DFT results

We ran HSE on Rb3SbSe4 (space group I-43m) and found that its formation energy is -0.96 eV atom⁻¹. When NiSn4 (space group Fmmm) is calculated with DFT-LDA, the V/N is 22.5 Å^3/atom. We ran GGA-PBEsol on Sr2GaSbO6 (space group I4/m) and found that its static k value is 19.2. As measured, Sr2GaSbO6 (tetragonal) has a static permittivity of 12.7 (at 1 MHz). When intermetallic AuInSn (space group P4_2/mmc) is calculated with PET-OMAD-S (machine-learned potential), the B_0 is 66 GPa. When tantalum phosphide (TaP) (space group I4_1md) (under biaxial strain of +0.8% in the (001) plane) is calculated with r²SCAN (remark: without LO-TO splitting), the ω_max(Γ) is 409 cm^-1. In the lab, unstrained TaP (I41md) shows a highest zone-centre phonon of 411 cm⁻¹ (single crystal, Raman at room temperature). We ran HSE on intermetallic Ir3CuAl4 (space group P4/mmm) and found that its DOS near E_F (about ±0.2 eV) is 0.153 states/eV per atom, its modulus of rigidity (Hill average) is 118.5 GPa, its Young's modulus E in the Hill approximation is 299.7 GPa, its C11 is 371.3 GPa, its C12 is 136.8 GPa and its C13 is 151.6 GPa. We ran r²SCAN on PtCd5 (space group P-6m2) and found that its ρλ figure of merit for c-axis transport is 12.01 10⁻¹⁶ Ω m². We ran PET-MAD-S 1.6 (machine-learned potential) on sodium lithium beryllium telluride (NaLi3Be2Te4) (space group Cm) and found that its formation energy is -0.82 eV atom⁻¹. We ran GGA-PBEsol on niobium nickel silicide (NbNiSi) (space group I4/mmm) and found that its B_0 is 219 GPa. We ran r²SCAN on intermetallic Nb5Pd (space group Cmmm) (under biaxial strain of -2% in the (010) plane) (remark: without LO-TO splitting) and found that its ω_max(Γ) is 254 cm^-1. We ran r²SCAN on NaSeO4 (space group P-1) and found that its frequency of the lowest Γ-point optical mode (negative values denote imaginary frequencies) is 83.93 cm^-1, its ⟨ε_∞⟩ is 2.559 and its direction-averaged n(0) is 1.600. When ordered Mg0.5Hg0.5S (space group Pmc2_1) is calculated with r²SCAN, the m_h* (harmonic average over directions) is 0.566 m_0. We ran rVV10 on InGeCrF6 (space group P3) (under uniaxial strain of +1.5% in the [11-20] direction, other dimensions fixed) and found that its frequency of the lowest Γ-point optical mode (negative values denote imaginary frequencies) is 49.16 cm^-1. When SrHfNbVO8 (space group Cm) is calculated with r²SCAN, the ω_max(Γ) of the simulation cell is 951.2 cm^-1 and the enthalpy of mixing ΔH_mix from the C2/m end members SrHfV2O8 and SrHfNb2O8 is 5.430 meV per atom. When potassium rhodium telluride (KRhTe2) (space group C2/m) is calculated with RS-DDH, the calculated energy gap is 0.83 eV. We ran PET-OMat-S (machine-learned potential) on intermetallic NbPd (space group P4/nmm) and found that its B_0 is 180 GPa. When lanthanum zirconium oxide (La3ZrO) (space group Pm-3m) is calculated with SevenNet-l3i5 (machine-learned potential), the modulus of rigidity (Hill average) is 17.69 GPa, the Young's modulus E in the Hill approximation is 48.47 GPa, the C11 is 94.06 GPa, the C12 is 46.42 GPa, the C44 is 14.47 GPa and the ν_H is 0.370. When tin lead oxide (Sn3Pb5O12) (space group P1) is calculated with r²SCAN, the longest O–neighbour distance in the first coordination sphere is 2.363 Å. We ran SevenNet-l3i5 (machine-learned potential) on lithium lead fluoride (Li2PbF6) (space group P-31m) and found that its modulus of rigidity (Hill average) is 27.75 GPa, its Young's modulus E in the Hill approximation is 69.97 GPa, its C11 is 78.74 GPa, its C12 is 28.03 GPa, its C13 is 34.05 GPa and its C33 is 90.97 GPa. When intermetallic Mn2CoSn (space group F-43m) (under biaxial strain of -1% in the (111) plane) is calculated with WC (remark: doubtful: the run may have ended in a false, metastable or unconverged electronic or spin state), the degree of spin polarisation around E_F is -57.73 % and the largest local spin magnetic moment μ_spin is 3.148 μB. When intermetallic TiW3 (space group P2/m) is calculated with optB88-vdW, the calculated energy gap is 0.00 eV. When sodium lithium telluride (NaLiTe) (space group F-43m) is calculated with r²SCAN, the effective mass of electrons is 0.26 m_0. When CdMnCr4Se8 (space group F-43m) (on the lattice of MgMnCr4Se8) is calculated with GGA-PBEsol, the frequency of the lowest Γ-point optical mode (negative values denote imaginary frequencies) is 80.40 cm^-1. When Zn4SSeTe2 (space group Amm2) is calculated with OFR2, the calculated energy gap is 1.12 eV. We ran SCAN on Li2Tl2STe3 (space group C2) (+1% (001) biaxial strain, out-of-plane dimension fixed) and found that its calculated energy gap is 0.84 eV. When Ba2Cu2STeSe (space group Cm) (under biaxial strain of +2% in the (001) plane) is calculated with r²SCAN (remark: without LO-TO splitting), the ω_max(Γ) is 248 cm^-1. We ran GGA-PBEsol on Na2HgSnSeS3 (space group P1) and found that its m_h* (harmonic average over directions) is 0.585 m_0, its modulus of rigidity (Hill average) is 7.20 GPa, its Young's modulus E in the Hill approximation is 19.87 GPa, its ω_max(Γ) of the simulation cell is 335.0 cm^-1, its enthalpy of mixing ΔH_mix from the I-4 end members Na2HgSnSe4 and Na2HgSnS4 is 0.595 meV per atom and its ν_H is 0.380. When sodium indium iodide (NaIn2I3) (space group Immm) (under biaxial strain of -4.5% in the (010) plane) is calculated with r²SCAN, the E_strain is 25.41 meV per atom and the mean in-plane stress σ_∥ (positive = tensile) is -2.600 GPa. When intermetallic TaPd (space group P4/nmm) is calculated with GGA-PBEsol, the electrical resistivity at 300 K is 15.5 μΩ·cm. When yttrium zirconium nitride (YZr2N3) (space group I4/mmm) (under biaxial strain of -0.5% in the (001) plane) is calculated with MS-B86bl, the DOS near E_F (about ±0.2 eV) is 0.259 states/eV per atom, the E_strain is 1.232 meV per atom and the mean in-plane stress σ_∥ (positive = tensile) is -2.619 GPa. When gallium sulfide (Ga2S3) (space group Pbcn) is calculated with mBEEF, the calculated lowest direct band-gap energy E_dir is 1.303 eV. In the lab, Ga2S3 (monoclinic, Cc) shows a band gap of 3.05 eV (single crystal, 300 K, thermoreflectance). When ZrHfSe2Te2 (space group P2/m) is calculated with rVV10, the DOS near E_F (about ±0.2 eV) is 0.162 states/eV per atom, the modulus of rigidity (Hill average) is 19.26 GPa, the Young's modulus E in the Hill approximation is 47.75 GPa and the ν_H is 0.240.